Computed values

LDA (VWN) run on Al3NiPtIr (No. 99) finished: average DOS within approximately ±0.2 eV of the Fermi level = 0.312 states/eV per atom
DFT (LDA) run on titanium monosilicide (No. 65) finished: formation energy = -0.6 eV/atom [lab value: TiSi (orthorhombic, Pnma): formation enthalpy -39.2 kcal/mol]
DFT-PBEsol run on CaSnTi2O6 (P4mm) (remark: without LO-TO splitting) finished: highest-frequency Γ mode without LO–TO splitting = 855 cm⁻¹
DFT-PBE run on GeSb2S4, ultrathin sheet (remark: doubtful: the gap is so narrow that the bands may be crossed or inverted) finished: calculated E_gap = 0.0 eV
GFN1-xTB (tight binding) run on ordered AlSb0.25As0.75 (No. 215), ε_biax = -0.75% in the (001) plane (remark: without LO-TO splitting) finished: highest-frequency Γ mode without LO–TO splitting = 365 cm⁻¹
HSEsol run on ZnPdP4 (No. 7) finished: calculated minimum direct energy gap = 1.395 eV
GW (G₀W₀@PBE) run on gallium(III) phosphide (No. 166), under 12 GPa pressure finished: calculated E_gap = 1.1 eV [lab value: GaP (F-43m) at ambient pressure: band gap 2.35 eV (an indirect gap, at 1.3 K)]
DFT-PBEsol run on Sc2O2Te (No. 139) (remark: doubtful: it includes the strain energy of another functional's geometry) finished: formation energy = -2.8 eV/atom
DFT (LDA) run on AlGa2Sb3 (No. 156) (remark: doubtful: the gap is so narrow that the bands may be inverted) finished: directionally averaged hole effective mass (harmonic mean) = 0.079 m_e
DFT-r2SCAN run on AgW (No. 221) finished: average DOS within approximately ±0.2 eV of the Fermi level = 1.172 states/eV per atom, average Fermi velocity = 3.919 10⁵ m/s
DFT-r2SCAN run on ordered Hf0.5Zr0.5O2 (No. 115), ε_biax = -0.8% in the (110) plane finished: calculated E_gap = 4.8 eV
DFT-r2SCAN run on Sn2CdMgO4 (No. 99) (remark: doubtful) finished: directionally averaged hole effective mass (harmonic mean) = 1.873 m_e
PBE+U run on copper gallium selenide (No. 156) finished: volume = 23 A^3/atom [lab value: CuGaSe2 (I-42d): volume 21.76 Å³/atom (293 K, diffraction)]
DFT (LDA) run on WSSe (P-6m2) finished: volume = 18 A^3/atom
SevenNet-l3i5 (machine-learned potential) run on hcp copper (No. 194), ε_biax = +1.5% in the (10-10) plane finished: energy relative to the unstrained structure = 3.101 meV/atom, mean biaxial stress (tension positive) = 2.762 GPa
PET-OMat-S (machine-learned potential) run on Zn2GeSiN4 (No. 7) finished: minimum optical phonon frequency ω_min at the Γ point (imaginary modes negative) = 128.6 cm⁻¹
DFT-PBEsol run on InAl3N3As (P3m1), +3% biaxial strain in the (0001) plane, other dimensions held finished: calculated E_gap = 0.0 eV
DFT-r2SCAN run on Co5Pd3Si8 (No. 8) (remark: doubtful: it includes the strain energy of another functional's geometry) finished: formation energy = -0.4 eV/atom
PBE+D3 run on PbAg2SiO4 (No. 47) finished: average DOS within approximately ±0.2 eV of the Fermi level = 0.205 states/eV per atom
DFT-PBEsol run on Li2AuGe (F-43m), at 1.5 GPa finished: volume = 14 A^3/atom [lab value: Li2AuGe (F-43m) at ambient pressure: volume 14.68 Å³/atom (diffraction)]
MACE-MPA-0 (machine-learned potential) run on GaAlSc2O6 (No. 8) (remark: without LO-TO splitting) finished: highest-frequency Γ mode without LO–TO splitting = 737 cm⁻¹
DFT (LDA) run on AlIn2N3 (No. 119) finished: volume = 13 A^3/atom
MACE-MPA-0 (machine-learned potential) run on CuGaLaS4 (No. 107), under 15 GPa pressure finished: volume = 17 A^3/atom
MACE-MPA-0 (machine-learned potential) run on Zr2AgInO6 (No. 121) finished: minimum optical phonon frequency ω_min at the Γ point (imaginary modes negative) = -173.1 cm⁻¹